DFT results

compound	space group	system	theory	cell volume per atom [Å3/atom]	experimental value
hexagonal TiB<sub>2</sub>	-	-	DFT (LDA)	8	volume = 8.59 Å³/atom (diffraction)
Mo	Im-3m	at 5 GPa	MEAM (force field)	15	Mo (Im-3m) at ambient pressure: volume = 15.58 Å³/atom (diffraction)
YNiBC	P4/nmm	-	DFT-PBE	12	-
CsCl-type RhIn	Pm-3m	-	DFT-PBEsol	16	volume = 16.32 Å³/atom (diffraction)
Zn<sub>2</sub>STe	P3m1	-	Stillinger-Weber (force field)	24	-
HgCdS<sub>2</sub>	P3m1	-	DFT-PBEsol	25	-
L10 NiCu	P4/mmm	-	DFT-PBEsol	11	-
AlZrCSi	P4/mmm	-	DFT-r2SCAN	16	-